compound & symmetry & system & theory & atomic volume [Å³ per atom] & experiment \\
\hline
wurtzite magnesium oxide & P6₃mc, no. 186 & (112̄0) biaxial strain, ε = +1.5% & rigid-ion Morse (force field) & 12.2 & unstrained MgO (Fm-3m): volume 9.34 Å³/atom (300 K, diffraction) \\